Simulation summary

crystal	space group	system	lab value	theory	remark	result
Cl₄InOTa	No. 5	-	-	r²SCAN+rVV10	-	magnetic moment per atom 0.00 Bohr magnetons per atom
olivine-type Cl₄Na₂Zn	-	-	-	HSE06	-	theoretical band gap 6.18 eV
double perovskite Ba₂O₆SbSc	-	-	-	a calculation of effective masses (r²SCAN on HSE06's structure, without spin-orbit coupling)	-	energy separation between the VBM and the opposite-spin valence band edge 0.00 eV
BaCd₂P₂	No. 164	-	band gap = 1.46 eV (powder, photoluminescence)	r²SCAN+rVV10	-	theoretical minimum direct energy gap 1.24 eV
GeMgP₂	No. 122	-	GeMgP2 (sphalerite, F-43m): band gap = 2.0 eV	r²SCAN	-	theoretical minimum direct energy gap 1.74 eV
SbTeThY	No. 160	-	-	r²SCAN	-	width of the energy window where the principal components of Re ε differ in sign 0.00 eV; C* 10; CIELAB lightness 56; a* 2; yellowness (b*) -10; lowest of the three principal plasma energies 4.34 eV
SmAuBi2	P4/nmm	-	-	r²SCAN+rVV10	-	enthalpy of formation -0.64 eV atom⁻¹
Chevrel-phase BaMo₆S₈	-	-	volume = 19.54 Å³/atom (177 K, diffraction)	GGA-PBEsol	-	atomic volume 18.8 Å^3/atom
ZnC₂PH₆F	No. 14	-	-	r²SCAN+rVV10	-	enthalpy of formation -0.51 eV atom⁻¹
CsLi2TlCl4	P-4m2	-	-	the Bethe-Salpeter equation (on r²SCAN's bands)	-	lowest singlet exciton binding energy from the Bethe–Salpeter equation 0.919 eV; E(first bright exciton) − E(S_1) 0.000 meV; total oscillator strength per unit volume of the lowest-energy bright exciton 3.81 per nm³; exciton singlet–triplet splitting 365.7 meV
hexagonal Si₂V	-	-	-	r²SCAN, for the best-conducting or the mean polarisation	above a zero of ε1 at 0.70 eV that is too damped to count	lowest plasmon resonance energy (max-conductivity or avg. polarization) 21.25 eV
NaNdO₆Ti₂	No. 26	-	-	HSE06	4f levels left out	theoretical minimum direct energy gap 4.31 eV
RbAsF6	R-3	-	-	r²SCAN	-	atomic volume 15.0 Å^3/atom
F₆P₂Se₆W₃	No. 150	gap: HSE06, wavelength: 589, thickness: 500	-	r²SCAN with spin-orbit coupling, by independent particles and with the shift to HSE06's gap, where absorption reaches 1 per μm	-	absorption onset (α = 1 μm⁻¹) with SOC 1.79 eV
CdCu₂O₂	No. 21	-	-	HSE06	-	theoretical minimum direct energy gap 1.38 eV; ρ 6.14 g/cc; energy above the convex hull of competing phases 84 meV per atom
LiW2N4H3	P3m1	-	-	vdW-DF3-opt2	-	atomic volume 9.4 Å^3/atom